DFT results

| compound | space group | system | theory | remark | result | experiment |
|---|---|---|---|---|---|---|
| IrPtCoAl₃ | No. 99 | - | DFT (PBE) | - | volume 13 Å³/atom | - |
| Bi₂RuAlO₆ | No. 225 | at 6 GPa | DFT (PBE) | doubtful | largest spin moment on one atom 0.200 μB | - |
| Sn₂ScTaO₆ | No. 123 | - | DFT (PBEsol) | doubtful: it includes the strain energy of another functional's geometry | formation energy -2.4 eV/atom | - |
| Ca4Bi2O | I4/mmm | -3% uniaxial strain along [001] | MACE-MPA-0+D3(BJ) (machine-learned potential) | - | energy relative to the unstrained cell 4.910 meV/atom; uniaxial stress, positive in tension -2.027 GPa | - |
| TaRuIrCo | Pmmm | -0.5% biaxial strain in the (100) plane | r2SCAN meta-GGA | - | volume 14 Å³/atom | - |
| Co2GeSi | P21 | - | DFT (PBE) | - | shortest distance from Si to its first shell of neighbours 2.326 Å; longest distance from Si to its first shell of neighbours 2.847 Å | - |
| Au2BiAlO4 | P-3m1 | - | MACE-MPA-0 (machine-learned potential) | - | formation energy -1.2 eV/atom | - |
| InSb₃Te₆ | - | two-dimensional (2D) nanosheet | PET-OMAD-S (machine-learned potential) | - | formation energy -0.1 eV/atom | - |
| CaHgBiF | No. 129 | keeping the CaCdBiF lattice | r2SCAN meta-GGA | - | density of states within about 0.2 eV of the Fermi level 0.119 states/eV per atom | - |
| ordered Mg₀.₅Hg₀.₅Br₂ | No. 115 | keeping the MgHgCl₄ lattice | LDA+SOC | - | calculated band gap 1.5 eV | - |
| W6PdZn | P4/mmm | - | PET-OMAD-S (machine-learned potential) | without LO-TO splitting | highest zone-center phonon frequency 225 cm-1 | - |
| Pb₂TiSnO₆ | No. 25 | - | DFT-LDA | - | volume 13 Å³/atom | - |
| PbHgSe₂ | No. 187 | keeping the PbCdSe₂ lattice | PBE+D3(BJ) | - | mean distance to the nearest neighbour 2.721 Å; mean distance from the Hg site to its 3 nearest neighbours 2.583 Å | - |
| KO₃Br | No. 160 | - | r2SCAN meta-GGA | - | hole mass (harmonic mean over directions) 1.456 m_e | - |
| MnGe₂ | No. 140 | - | DFT (PBE) | - | density of states within about 0.2 eV of the Fermi level 0.557 states/eV per atom; spin polarisation near the Fermi level -13.22 %; largest spin moment on one atom 1.725 μB | - |
| 3R-WS2 | R3m | - | DFT-LDA | without LO-TO splitting | highest zone-center phonon frequency 435 cm-1 | WS2 (P63/mmc): highest zone-centre phonon 438 cm⁻¹ (at 300 K, by infrared reflectance, on a pressed pellet) |